Computed values

[hybrid DFT (HSE06)] Nb₃Co₂Cu (space group P-3m1, trigonal), uniaxial strain ∥ [11-20]: -1%: computed VBM–CBM gap = 0.00 eV
[GLLB-SC] YWN₃ (space group Pm, monoclinic), -1.2% isotropic strain within the (001) plane: computed minimum direct energy gap = 1.870 eV
[DFT-LDA] Cu₂ZnGeTe₄ (space group I-4, tetragonal), uniaxial strain ∥ [100]: +2%: lowest ω_opt(Γ) (< 0 if imaginary) = 55.28 cm-1
[LAK] ScAuTe₂ (space group R-3m, rhombohedral) (remark: doubtful: it includes the strain energy of another functional's geometry): formation enthalpy = -0.85 eV atom⁻¹
[r2SCAN+D3(BJ)] thortveitite-type indium pyrosilicate, uniaxial strain ∥ [001]: -1%: volume = 11.9 Å³/atom; vs expt.: unstrained In2Si2O7 (C2/m): volume 11.89 Å³/atom (300 K, diffraction)
[PET-OMat-S (machine-learned potential)] HgTl₂PbBr₄ (space group C2/m, monoclinic) (remark: without LO-TO splitting): maximum zone-center phonon frequency (no LO-TO splitting) = 115 cm-1
[AM05] CsRbNaAlH6 (space group F-43m), -1% biaxial strain in the (001) plane: strain energy Es = 0.433 meV per atom, average in-plane normal stress (+ tensile, − compressive) = -0.464 GPa
[DFT (PBEsol)] YLu₃Sb₂Te₂ (space group Cm, monoclinic): formation enthalpy = -1.17 eV atom⁻¹
[PET-MAD-S 1.6 (machine-learned potential)] Li2ThGeS4 (space group P2/m): Voigt–Reuss–Hill shear modulus = 29.48 GPa, Young's modulus (Voigt–Reuss–Hill average) = 72.47 GPa, highest zone-center phonon frequency of the computed cell = 319.4 cm-1, Hill-averaged Poisson ratio = 0.229, longitudinal wave speed cL in a polycrystal = 4.324 km/s, aggregate shear-wave velocity VS = 2.564 km/s
[DFT (PBEsol)] Y3Ru2Au (space group P4/mmm): volume = 20.0 Å³/atom
[DFT (r2SCAN)] InGa₃AsSb₃ (space group P3m1, trigonal), lattice parameters set to InGa₃PSb₃ values: density of electronic states g(E) within roughly 0.2 eV on either side of the Fermi level = 0.047 states/eV per atom
[DFT (PBEsol)] Sn₄Si₃C (space group P3m1, trigonal), +1.5% isotropic strain within the (0001) plane: density of electronic states g(E) within roughly 0.2 eV on either side of the Fermi level = 0.146 states/eV per atom, strain energy Es = 4.904 meV per atom, average in-plane normal stress (+ tensile, − compressive) = 2.116 GPa